First-principles data

Compound	Symmetry	System	Method	Remark	Result	experimental value
CGeSi2	Pm, no. 6	neutral vacancy on the Ge sublattice (site 1 of 2), 32-site supercell	GFN1-xTB (tight binding)	-	density of states within about 0.4 eV of the Fermi level 0.226 states/eV per atom	-
TaWAs2	Pmm2	-	PBE	-	density of states within about 0.4 eV of the Fermi level 0.399 states/eV per atom	-
Au	Fm-3m, no. 225	Cu on a lattice site, 1/27 substitution	PBEsol	doubtful	density of states within about 0.4 eV of the Fermi level 0.261 states/eV per atom	-
Co2NiSi6	P-3m1	-	AM05	-	density of states within about 0.4 eV of the Fermi level 0.228 states/eV per atom	-
Zr4TiCN4	Immm	O substituting for N (next to 2 Ti and 4 Zr), 12.5% O	r2SCAN	-	density of states within about 0.4 eV of the Fermi level 0.324 states/eV per atom	-
N3Nb2V	P-6m2, no. 187	Ta incorporated on the Nb sublattice (site 1 of 2), doped with 25% tantalum	TPSS	-	density of states within about 0.4 eV of the Fermi level 0.179 states/eV per atom	-
AlC3SiTi5	R3m, no. 160	-	MS2	-	density of states within about 0.4 eV of the Fermi level 0.315 states/eV per atom	-
CaC2-type C2La	-	neutral vacancy on the La sublattice, 24-site supercell	WC	-	density of states within about 0.4 eV of the Fermi level 0.267 states/eV per atom	-
Ni4Si3Ti	R3, no. 146	-	AM05	-	density of states within about 0.4 eV of the Fermi level 0.592 states/eV per atom	-
WTaTe4	P-6m2	neutral W vacancy, 24-atom cell	r²SCAN+rVV10	-	density of states within about 0.4 eV of the Fermi level 0.610 states/eV per atom	-
C4Ta5Ti3	P3m1, no. 156	Zr incorporated on the Ti sublattice (site 3 of 3), doped with 11.1% zirconium	LDA	-	density of states within about 0.4 eV of the Fermi level 0.627 states/eV per atom	-
theta-NTa	P-6m2, no. 187	O incorporated on the N sublattice, doped with 25% oxygen	r2SCAN	-	density of states within about 0.4 eV of the Fermi level 0.318 states/eV per atom	-
C15 V2Zr	-	Ta incorporated on the Zr sublattice, 1/8 substitution	LDA	-	density of states within about 0.4 eV of the Fermi level 1.765 states/eV per atom	-
C2ScV	R-3m, no. 166	Ti incorporated on the Sc sublattice, doped with 25% titanium	PBE	-	density of states within about 0.4 eV of the Fermi level 0.301 states/eV per atom	-
CN2Zr3	I4/mmm, no. 139	neutral vacancy on the N sublattice, 30-site supercell	r2SCAN	-	density of states within about 0.4 eV of the Fermi level 0.253 states/eV per atom	-
YCu	Pm-3m	-	PBEsol	-	density of states within about 0.4 eV of the Fermi level 0.701 states/eV per atom	-
CN2NbTi2	Immm, no. 71	P incorporated on the N sublattice, doped with 25% phosphorus	PBE	-	density of states within about 0.4 eV of the Fermi level 0.328 states/eV per atom	-
Nb2CSn MAX phase	P63/mmc	-	LDA	-	density of states within about 0.4 eV of the Fermi level 0.485 states/eV per atom	-
GeSi2Sn	P-6m2, no. 187	neutral vacancy on the Sn sublattice, 32-site supercell	PBE	-	density of states within about 0.4 eV of the Fermi level 0.228 states/eV per atom	-
NbO9Sr3Zr2	P-3m1, no. 164	-	r2SCAN	doubtful	density of states within about 0.4 eV of the Fermi level 0.199 states/eV per atom	-
N6Nb5Ta	P-6m2, no. 187	Ti incorporated on the Nb sublattice (site 2 of 3), doped with 20% titanium	optB88-vdW	-	density of states within about 0.4 eV of the Fermi level 0.308 states/eV per atom	-
IrPdSi2	Pmm2	Ga substituting for Si (site 4 of 6), 16.7% Ga	r2SCAN	-	density of states within about 0.4 eV of the Fermi level 0.287 states/eV per atom	-
C3Ge2Si4Sn	Cm, no. 8	-	PBE	-	density of states within about 0.4 eV of the Fermi level 0.190 states/eV per atom	-
1T-PtSe2	-	P incorporated on the Se sublattice, 1/18 substitution	LDA	doubtful	density of states within about 0.4 eV of the Fermi level 0.264 states/eV per atom	-
Nb6AlIn	Pm-3	neutral Nb-on-In antisite, 32-atom cell	rSCAN	-	density of states within about 0.4 eV of the Fermi level 1.137 states/eV per atom	-
MoTaTe4	P-6m2, no. 187	-	rev-vdW-DF2	-	density of states within about 0.4 eV of the Fermi level 0.444 states/eV per atom	-
MnCoNi6	P4/mmm	-	PBE	-	density of states within about 0.4 eV of the Fermi level 1.170 states/eV per atom; spin polarisation near the Fermi level -50.58 %; largest spin moment on one atom 3.296 μB	-
NbW2S6	-	Bi substituting for S (next to 1 Nb and 2 W) in a sheet, 1 in 30	GFN1-xTB (tight binding)	-	density of states within about 0.4 eV of the Fermi level 0.529 states/eV per atom	-
AgCuNi4Sb2	P4/mmm, no. 123	-	LDA	-	density of states within about 0.4 eV of the Fermi level 0.549 states/eV per atom	-
BCo3	Pnma, no. 62	-	PBEsol	-	density of states within about 0.4 eV of the Fermi level 1.052 states/eV per atom; spin polarisation near the Fermi level -54.88 %; largest spin moment on one atom 1.188 μB	ordered moment 1.116 μB (for Co, saturation magnetization)
Li	Im-3m, no. 229	neutral interstitial Li, 54-site supercell	r2SCAN	-	density of states within about 0.4 eV of the Fermi level 0.434 states/eV per atom	-
AgMgSb	I-4m2, no. 119	Te incorporated on the Sb sublattice, 1-in-8 doping, with +1.2% equibiaxial strain parallel to (001)	PBEsol	-	density of states within about 0.4 eV of the Fermi level 0.178 states/eV per atom	-